Calculated properties

Q: What does DFT-PBEsol give for cubic NaCu$_{3}$HfSe$_{4}$ (sodium copper hafnium selenide) (P-43m) (remark: without LO-TO splitting)?
A: The highest-frequency Γ mode without LO–TO splitting is 296 cm⁻¹.

Task: estimate the DFT-PBE result for tetragonal CsAuCl$_{3}$ perovskite.
Answer: V/N 32.9 A^3/atom
In the lab, it shows a volume of 30.49 Å³/atom (diffraction).

Task: estimate the DFT-r2SCAN result for cubic BaRuO$_{3}$.
Answer: bulk modulus B 172 GPa

Q: What does MACE-MPA-0 (machine-learned potential) give for tetragonal Li$_{2}$Cr$_{2}$CS (P4mm)?
A: The bulk modulus B is 54 GPa.

Task: estimate the PBE+D3(BJ) result for monoclinic ordered BiSbSe$_{1.5}$Te$_{1.5}$ (Pm).
Answer: cell parameter a 7.282 angstrom, b-axis length 4.206 angstrom, c 10.02 angstrom, volumetric mass density 7.144 g/cm3, nearest-neighbor distance averaged over all atoms 2.946 angstrom and conventional unit-cell parameter β 104.0 deg

Q: What does DFT-PBEsol give for a two-dimensional crystal of ordered W$_{0.5}$Mo$_{0.5}$S$_{1.5}$Se$_{0.5}$ (uniaxial strain of +0.8% in the sheet plane, transverse to the shortest primitive vector) (remark: doubtful)?
A: The IP is 5.87 eV.

Task: estimate the PBE+D3(BJ) result for rhombohedral WSTe (R3m) (R3m-ordered, unlike-pair fraction 55%).
Answer: formation energy from the elements -0.47 eV per atom

Q: What does SCAN give for tetragonal InSb (indium antimonide) (P4/mmm) (initial space group P4/mmm)?
A: The density of states within about 0.2 eV of the Fermi energy is 0.520 states/eV per atom and the mean magnitude of the group velocity on the Fermi surface is 9.919 10⁵ m/s.

Task: estimate the DFT-PBEsol result for H$_{4}$NF Ih ((0001) in-plane biaxial strain of +1%, no out-of-plane cell relaxation) (remark: doubtful).
Answer: hole eff. mass (directional harmonic avg.) 5.778 m0

Task: estimate the rSCAN result for tetragonal BaAl$_{2}$ZrO$_{6}$ (barium aluminum zirconium oxide) (I-42m).
Answer: electron effective mass 1.86 m0

Task: estimate the PET-MAD-S 1.6 (machine-learned potential) result for trigonal PTaC$_{2}$ (P3m1) (remark: doubtful: it relaxed to a cell whose proportions differ from the given one's by over 8%).
Answer: elastic modulus C$_{11}$ 280.8 GPa, elastic modulus C$_{12}$ 90.44 GPa, elastic modulus C$_{13}$ 1.37 GPa, elastic modulus C$_{33}$ -0.04 GPa and elastic modulus C$_{44}$ -0.44 GPa

Task: estimate the DFT (LDA) result for tetragonal ordered W$_{0.5}$Mo$_{0.5}$Se$_{3}$ (P4/mmm).
Answer: density of states within about 0.2 eV of the Fermi energy 0.788 states/eV per atom